{"compound": "Ta3NbO10", "space_group": "Cm", "system": "(100) in-plane biaxial strain of -0.75%", "method": "RPBE", "remark": "doubtful", "hole effective mass m_h* harmonically averaged over directions [m_e]": 1.962}
{"compound": "fluorite-type LuH2", "space_group": "Fm-3m", "system": "-1% biaxial strain in the (111) plane", "method": "CHGNet 0.3.0 (machine-learned potential)", "wavenumber of the lowest-lying optical phonon at the Brillouin zone centre (negative if imaginary) [cm^-1]": 374.9}
{"compound": "sinoite (disilicon dinitride oxide)", "system": "+1% uniaxial strain parallel to [001]", "method": "DFT-PBEsol", "hole effective mass m_h* harmonically averaged over directions [m_e]": 2.298, "energy relative to the unstrained structure [meV per atom]": 1.033, "σ (uniaxial, tension positive) [GPa]": 2.984}
{"compound": "NbMo5N6", "space_group": "P-3m1", "method": "DFT-PBE", "N(E) within ~0.4 eV of E_F [states/eV per atom]": 0.471}
{"compound": "Sr2ZrSnO6", "space_group": "I4/m", "system": "+2.25% biaxial strain parallel to (001), zero out-of-plane strain", "method": "PET-MAD-S 1.6 (machine-learned potential)", "energy relative to the unstrained structure [meV per atom]": 13.98, "average in-plane stress (tensile positive) [GPa]": 6.992}
{"compound": "ScGaAl2N4", "space_group": "P3m1", "system": "P3m1 order with 30% unlike pairs", "method": "DFT-r2SCAN", "remark": "doubtful: it includes the strain energy of another functional's geometry", "energy per atom referenced to the P3m1-ordered phase with 20% unlike pairs [meV per atom]": 5.359}
{"compound": "SrLiSn", "space_group": "P63/mmc", "system": "(0001) in-plane biaxial strain of +0.5%", "method": "DFT-PBEsol", "volume [Å³ per atom]": 28}
{"compound": "β-tin-type InSb", "space_group": "I-4m2", "method": "PET-MAD-S 1.6 (machine-learned potential)", "volume [Å³ per atom]": 28, "observed": "InSb (F-43m): volume 34.12 Å³/atom (diffraction)"}